Computed values

defect chalcopyrite zinc aluminum telluride, point defect Fe_Zn, on 1 of 5 sublattice sites by DD-PBE0 => computed maximum bandgap in the neighbourhood of the Fermi energy 1.740 eV, computed E_LUMO − E_HOMO 1.740 eV, total spin magnetic moment of the cell 4 μ_B, maximum spin magnetic moment on a single atom 3.399 μ_B
Ti2Al5 (space group P-1), neutral N interstitial, 28-atom cell, Al-rich by r2SCAN meta-GGA => ΔEf -1.78 eV
trigonal Li₂RhO₂F (space group P3̄m1), neutral point defect V_Rh, 54-atom simulation cell by DFT-LDA => total spin magnetic moment of the cell 2.999 μ_B, maximum spin magnetic moment on a single atom 0.280 μ_B
trigonal In₄GaAl₃N₈ (space group P3m1), point defect B_Al (site 3 of 3), on 1 of 9 sublattice sites by r2SCAN meta-GGA => computed maximum bandgap in the neighbourhood of the Fermi energy 0.887 eV, computed E_LUMO − E_HOMO 0.887 eV
monoclinic Ca₆S₅ (space group C2/m), (010) slab, 17.9 Å thick film by HISS => E_vac − E_CBM 1.96 eV
tetragonal TiNb₄Ge₃ (space group I4/mcm), (101) slab, 4.5 Å thick film by DFT (PBEsol) => workfunction 4.12 eV
trigonal CaY₂Te₃ (space group P3̄m1), neutral point defect Te_Ca, 24 atoms per supercell, pure elements as reference by MS0 (remark: doubtful: it includes the strain energy of another functional's geometry) => ΔEf 2.29 eV
trigonal Cd₃SSe₂ (space group P31m), point defect P_Se (site 2 of 2), on 1 of 12 sublattice sites by DFT (PBEsol) => substitution energy E_sub 2.13 eV
WMoPtAl9 (space group P312), neutral Al vacancy (site 2 of 4), 36-atom cell, from the pure elements by SevenNet-l3i5 (machine-learned potential) => ΔEf 1.36 eV
trigonal potassium hexafluoroiridate(IV) (K₂IrF₆) (space group P3̄m1), neutral point defect Fᵢ, 27-atom simulation cell by DFT-LDA => total spin magnetic moment of the cell 2 μ_B, maximum spin magnetic moment on a single atom 0.651 μ_B
rhombohedral Ti₆Zn₇ (space group R3̄m) by MACE-MPA-0 (machine-learned potential) => bulk modulus 104 GPa
hexagonal ZrPtAl (space group P6̄2c), point defect Au_Pt (next to 6 Al and 3 Zr), on 1 of 12 sublattice sites by DFT (PBEsol) => average DOS within approximately ±0.4 eV of the Fermi level 0.466 states/eV per atom
tetragonal Sc₈Co₃Au₃Cu₂ (space group I4/mmm) by PET-OMat-S (machine-learned potential) => ΔHf -0.47 eV/atom
trigonal LaSc₃Al₈ (space group P3m1), point defect Nb_Sc (next to 12 Al, 1 La and 3 Sc), on 1 of 9 sublattice sites by r2SCAN+SOC => average DOS within approximately ±0.4 eV of the Fermi level 0.504 states/eV per atom
cubic HfPtNiZn (space group F4̄3m), neutral point defect Pt_Hf, 32-atom simulation cell by BEEF-vdW => average DOS within approximately ±0.4 eV of the Fermi level 0.582 states/eV per atom
K2Pd3Te4 (space group Fmmm), (001) surface, 6.7 Å film by optB88-vdW => VBM depth below vacuum 3.66 eV
orthorhombic AuSn (space group Pnma), (001) slab, 5.6 Å thick film by DFT (PBEsol) => surface energy γ 0.60 J/m^2
Li4Ga4S4TeSe3 (space group P1) by r2SCAN meta-GGA => hole effective mass mh* harmonically averaged over directions 0.634 m0, ΔE_mix vs. Cc LiGaSTe and Cc LiGaSSe 5.149 meV per atom
tetragonal K₅AuI₄ (space group I4/mmm), neutral point defect Liᵢ, 30 atoms per supercell, pure elements as reference by DFT (PBEsol) => ΔEf 0.77 eV
hexagonal MgScGa (space group P6₃/mmc), (101̄0) slab, 8.2 Å thick film by DFT (PBEsol) => average DOS within approximately ±0.2 eV of the Fermi level 1.059 states/eV per atom
Hf3ZrBi2As2 (space group P3m1), (11-20) surface, 5.9 Å film by HSE06 hybrid DFT => computed band-gap energy 0.00 eV
rhombohedral Na₂LiTlCl₆ (space group R3), point defect Ag_Na (site 1 of 2), on 1 of 6 sublattice sites by HISS => computed maximum bandgap in the neighbourhood of the Fermi energy 3.682 eV, computed E_LUMO − E_HOMO 3.682 eV
monoclinic InAlTe₃ (space group P2₁/c), (001) slab, 11.1 Å thick film by mBEEF => E_vac − E_CBM 4.38 eV
monoclinic diindium pentatelluride (In₂Te₅) (space group C2/m) by rev-vdW-DF2 => mean atomic volume 34.3 A^3/atom; vs experimental value: In2Te5 (C2/c): volume 35.19 Å³/atom (diffraction)